r2SCAN meta-GGA predicts that tetragonal Co6Pt18BP3 (P4/mmm) has a density of 16.35 g/cm³ and an energy above competing phases of 36 meV/atom. HSE06 hybrid DFT gives KMgBi (P4/nmm) a calculated band gap of 1.05 eV. In experiments on it, the band gap is 0.02 eV (single crystal, 5.2 K, scanning tunnelling spectroscopy). r2SCAN meta-GGA gives CsPd3Se3 (Fmmm) a formation energy of -0.55 eV per atom. r2SCAN meta-GGA gives monoclinic AuHf30SbC15TeBr28 (Cm) a volume of 26.2 Å³ per atom. r2SCAN meta-GGA gives orthorhombic IrIn3 (Cmcm) a formation energy of -0.24 eV per atom. r2SCAN meta-GGA predicts that tetragonal La10Os7Ir3Si10 (P-4m2) has a magnetic moment of 0.00 μB per atom. r2SCAN meta-GGA predicts that Si5O4Se6 (P42/m) has a volume of 49.9 Å³ per atom. r2SCAN meta-GGA predicts that LiLa2S3 (P-3m1) has a density of 4.40 g/cm³, a cohesive energy of 5.23 eV/atom and a states at Fermi level of 0.282 per eV per atom. HSE06 hybrid DFT gives ZnAlBO4 (Pnma) a calculated band gap of 6.30 eV. r2SCAN meta-GGA predicts that hcp titanium has a magnetic moment of 0.00 μB per atom. r2SCAN+rVV10 predicts that monoclinic ZrTa2S7 (P2_1/m) has a largest atomic moment of 0.31 μB, a magnetisation of 0.00 T, a size of the spin polarisation at Fermi level of 0.00 % and a lead of parallel spins over the best other order of -26 meV per magnetic atom. band alignment in G0W0 (on r2SCAN's bands) gives orthorhombic rubidium metaphosphate(010) surface (Cmcm) (remark: a learned potential puts a cut that couldn't be used 0.12 J/m² lower; the crystal distorts in a learned potential) an ionisation energy by G0W0 at the most stable face of 8.75 eV and an electron affinity by G0W0 at the most stable face of 0.41 eV. B3LYP gives triclinic Cu16Al16SnTe15S16 (P1) a magnetic moment of 0.00 μB per atom. r2SCAN+D4 predicts that monoclinic Y4As2S3 (P2/m) has a formation energy of -2.08 eV per atom. r2SCAN+rVV10 predicts that rhombohedral K2La5In2Te6 (R-3m) has a bulk modulus of 37 GPa. HSE06 hybrid DFT predicts that tetragonal Na2CdSnTe4 (I-4) has a calculated least direct gap of 1.90 eV.